Simulation summary

According to GGA-PBEsol, In2GaAlP4 [Pm] has a cell volume per atom of 23 Å³ per atom.
According to GGA-PBEsol, ordered NbAs0.25P0.75 [C2] (remark: doubtful) has a near-Fermi-level density of states (DOS, window half-width ≈ 0.2 eV) of 0.115 states/eV per atom.
At the GW (G0W0@PBEsol) level, ordered Mg0.25Zn0.75O [P3m1] ((0001) plane strained biaxially by -1.6%) shows a calculated minimum direct energy gap of 2.498 eV. Experimentally, Mg0.25Zn0.75O (alloy, wurtzite, P63mc) has a band gap of 3.8 eV (film, 300 K, optical absorption).
According to GGA-PBEsol, ZrCr2N3 [P-3m1] has a net magnetic moment μ of 0.8 Bohr magnetons per atom.